First-principles data

crystal; space group; system; method; remark; volume per atom [Å³ per atom]; lab value
tetragonal TiZrBa₂O₆; P4mm; -; PBE; -; 14.5; -
monoclinic RuTaSe₄; P2₁/c; -; PBE; -; 19.9; -
WNbCSi; R3m; -; optB88-vdW; -; 13.9; -
rhombohedral gadolinium aluminate; R-3c; -; MACE-MPA-0+D3(BJ) (machine-learned potential); -; 10.3; GdAlO3 (Pnma): volume = 10.38 Å³/atom (295 K, diffraction)
Hf3ZrO8; P-42m; +1% biaxial strain in the (001) plane; PET-MAD-S 1.6 (machine-learned potential); -; 11.3; -
cubic Bi₂K; Fd-3m; -; PBE; -; 36.9; -
monoclinic Nb₃Ta₃As₂P₄; Cm; -1% (001) biaxial strain; PBE; -; 16.3; -
hexagonal AlAg; P-6m2; -2% (0001) biaxial strain; PBEsol; -; 15.9; unstrained AlAg (R-3m): volume = 17.18 Å³/atom (diffraction)
HgTiNSb; P3m1; -; SevenNet-0 (machine-learned potential); -; 23.2; -
rhombohedral Zr₂Hf₂C₃N; R-3m; +2.4% (0001) biaxial strain; PET-OMat-S (machine-learned potential); -; 13.0; -
tetragonal PZT 50/50; P4/mmm; P = 7.5 GPa; PBEsol; -; 12.6; -
nitratine (sodium nitrate); R-3c; +1.2% (0001) biaxial strain; PBEsol; -; 12.5; unstrained NaNO3 (R-3c): volume = 12.48 Å³/atom (293 K, diffraction)
Ag2FeF4; P4122; -; PBE+U; -; 15.7; -
ScGaAlN3; I4mm; -3% uniaxial strain along [110]; MACE-MPA-0 (machine-learned potential); -; 10.1; -
trigonal BiAuSe₂; P3m1; -; PBEsol; -; 28.6; -
rhombohedral NbBiLi₂O₆; R-3; -; PET-OMAD-S (machine-learned potential); -; 11.2; -
tetragonal Cd₃ZnSe₄; I-42m; under uniaxial strain of -0.8% in the [110] direction; LDA; -; 22.6; -
orthorhombic Mo₃WS₈; Pmm2; -2.4% (010) biaxial strain; GFN1-xTB (tight binding); doubtful: it relaxed to a cell whose proportions differ from the given one's by over 8%; 16.9; -
hexagonal niobium carbide; P6₃/mmc; P = 10 GPa; PBEsol; -; 11.2; NbC (Fm-3m) at ambient pressure: volume = 11.16 Å³/atom (diffraction)
monoclinic Ge₂OF₂; C2/m; -; r2SCAN+rVV10; -; 15.5; -
tetragonal Ni₄Pd₃Ge₄Si; I4mm; +1% (001) biaxial strain; PBEsol; -; 13.7; -
cubic BaBrI; F-43m; P = 4 GPa; MACE-MPA-0+D3(BJ) (machine-learned potential); -; 37.8; -
monoclinic ZnCd₃S₄; Pm; -1% (001) biaxial strain; PBEsol; -; 23.0; -
hexagonal silica; P6₂22; under uniaxial strain of +2% in the [11-20] direction; Vashishta (force field); -; 13.5; unstrained SiO2 (P6222): volume = 13.23 Å³/atom (diffraction)
SnGeSi6; P-42m; at 6 GPa; LDA; -; 20.2; -
tetragonal Au₂Ba₃O₆; I4/mmm; -; PBEsol; -; 16.5; -
orthorhombic NiLaRbO₃; Imm2; P = 2 GPa; PBEsol; -; 14.4; -
trigonal GeSi₂; P3m1; -; rev-vdW-DF2; -; 21.4; -
rhombohedral Hf₃O; R-3c; -; SevenNet-0 (machine-learned potential); -; 17.2; -
orthorhombic RhNb; Pmma; -; PBEsol; -; 15.4; volume = 15.25 Å³/atom (diffraction)
monoclinic GeSi₃O₈; P2/m; under uniaxial strain of -1.6% in the [100] direction; PET-OMat-S (machine-learned potential); -; 8.4; -
trigonal Zn₂SSe; P3m1; -; PET-OMat-S (machine-learned potential); -; 21.9; -